Computed values

At the r2SCAN+rVV10 level, FeInSe₂ [C2/m] shows a volume per atom of 23.9 Å³/atom. According to phonons alone in r2SCAN, at 300 K, ThPd2Be2 [I4/mmm] has a r2SCAN electron mean free path at 300 K of 5.4 nm. At the r2SCAN+rVV10 level, CaICl [Pnma] shows a volume per atom of 28.0 Å³/atom. At the LDA level, YSbTe₄ [P4/nmm] shows a calculated E_gap of 0.00 eV. At the HSE06 level, LiSGaF (LiSrGaF₆) shows a calculated Eg^dir of 9.07 eV. According to r2SCAN, CsTi2Cu2As4 [C222] has a current spin polarization P (majority minus minority) of 0.0 %, a smallest principal plasma frequency of 0.37 eV, a maximum directional plasma frequency ωp,max of 1.74 eV, a ρ0λ of 50.3 10⁻¹⁶ Ω m², a minimum ρλ over the transport axes of 34.5 10⁻¹⁶ Ω m² and a (ρλ)_max (worst axis) of 467.6 10⁻¹⁶ Ω m². According to r2SCAN, phenacite-type Li₂WO₄ has a density ρ of 4.60 g/cm3, an E_hull (compound itself excluded from the hull) of -33 meV per atom and a cohesive energy of 5.63 eV atom⁻¹. According to r2SCAN+D4, ZnMoO₂Br₄ [C2] has a m*_DOS,e of 5.19 m_e, a closest approach in energy of the next band to the lowest conduction band in the vicinity of the CBM of 0.00 eV, a lightest principal electron mass of 4.46 m_e, a largest principal value of the conduction-band effective mass tensor of 8.91 m_e, a splitting between the lowest and next conduction bands at the conduction band minimum of 0.07 eV and a valence-band DOS effective mass of 4.11 m_e. As measured, Ag3Sn (Pmmn) has a volume of 18.49 Å³/atom (diffraction). According to r2SCAN, at 300 K with vibrations, Ag₃Sn [P6₃/mmc] has a r2SCAN volume at 300 K including vibrational effects of 19.27 Å³/atom. According to r2SCAN+rVV10, Tl₂(BH₄)Br [R3m] has a density ρ of 5.64 g/cm3, an E_hull (compound itself excluded from the hull) of 28 meV per atom and a cohesive energy of 3.00 eV atom⁻¹. According to r2SCAN, Rb₂Sr₂W₃O₁₂ [R3̄m] (remark: without LO-TO splitting) has a highest phonon wavenumber at q = 0 (without LO–TO splitting) of 955 cm^-1. At the HSE06 level, Cd₂SnSe₄ [I4̄] shows a net spin moment of 0.00 Bohr magnetons per atom. At the the Bethe-Salpeter equation (on r2SCAN's bands) level, Cs3Na2H5 [I4/mmm] shows a BSE-calculated electron–hole binding energy of the lowest-lying spin-singlet exciton of 0.783 eV, an E(first bright exciton) − E(S1) of 0.000 meV, an E(first non-dark singlet) − E(S1) of 0.000 meV and a ΔEST of 353.1 meV. At the r2SCAN, of the electrons alone, at long wavelengths level, NaAgS [P4/nmm] shows a refr. index of 2.430 and a birefringence Δn of 0.179. At the r2SCAN+rVV10 level, KLiAs₂ [C222₁] shows a calculated E_gap of 0.77 eV. At the r2SCAN+rVV10 level, LaPSeS3 [I41cd] shows a density ρ of 3.73 g/cm3, an E_hull (compound itself excluded from the hull) of 12 meV per atom and a cohesive energy of 4.55 eV atom⁻¹. According to r2SCAN, Li₂Ge₂O₅ [Ccc2] has a maximum thickness-mode coupling k_t² for longitudinal bulk acoustic waves of 4.8 %, a largest d33 over all crystal orientations of 7.3 pC/N, a maximum longitudinal piezoelectric constant e33 of 0.56 C/m2, a highest e31,f of a substrate-clamped film of 0.63 C/m2, a maximum longitudinal piezoelectric voltage coefficient of 122.8 mV m/N and a maximum piezoelectric energy-harvesting FOM (e31,f)²/(ε_0ε_r) of 7.3 GPa. At the r2SCAN+D4 level, CuHgAlBr₆ [C2] shows an E_hull (compound itself excluded from the hull) of 20 meV per atom. As measured, Li2GeO3 (Cmc21) has an optical gap of 6.0 eV. According to evGW0, Li₂GeO₃ [Cc] has a calculated E_gap of 6.99 eV. At the r2SCAN level, K₂Si₃O₇ [R3̄m] shows a volume per atom of 11.9 Å³/atom. At the r2SCAN level, Nb₂CSe₂ [P3̄m1] shows an ω_log (r2SCAN) of 20.6 meV, a clean-limit London penetration depth (r2SCAN) of 76 nm, a ξ0 (clean limit, r2SCAN) of 2099 nm and a λ⟨ω²⟩ (r2SCAN) of 317 meV². At the PBEsol, at 300 K with vibrations level, NaLuPd6O8 [Pm-3] shows a vibrationally corrected PBEsol equilibrium volume at 300 K of 11.77 Å³/atom. At the r2SCAN+rVV10 level, Pb₄Ta₂TeSe₃ [R3m] shows a maximum directional plasma frequency ωp,max of 5.30 eV and an average in-plane plasma frequency of 5.30 eV. According to r2SCAN+rVV10, CsAuS [Cmcm] has a density ρ of 6.21 g/cm3, an E_hull (compound itself excluded from the hull) of -37 meV per atom and a cohesive energy of 3.45 eV atom⁻¹. According to r2SCAN+D4, Ga₄GeSiS₄ [P3m1] has a volume per atom of 21.7 Å³/atom. At the r2SCAN+U level, Gd₂CuCoO₆ [R3̄] shows a volume per atom of 10.7 Å³/atom. At the PBEsol level, CaPtGe [I4₁md] shows a calculated E_gap of 0.00 eV. According to r2SCAN+rVV10, SrZnH [Pnma] has a flat-surface solar absorptance of 53 %, a LSPR quality factor −ε′/ε″ (λ = 633 nm) of 0.00, a reflectivity at 633 nm of 44 %, a luminous transmittance in daylight (10 nm film) of 48 % and a variation of reflectance R with polarisation at 633 nm of 18 points. According to r2SCAN, ErCuSb₂ [P4/nmm] (remark: 4f moments left out) has a net spin moment of 0.00 Bohr magnetons per atom. According to r2SCAN, Tc₂Ir₃Pt [Amm2] has a net spin moment of 0.00 Bohr magnetons per atom. According to HSE06, RuOs₃Si₄ [R3] has a calculated Eg^dir of 1.08 eV. According to anisotropic Eliashberg theory in PBEsol, AlHf3N2 [P63/mmc] has an anisotropic Eliashberg Tc of 0.4 K.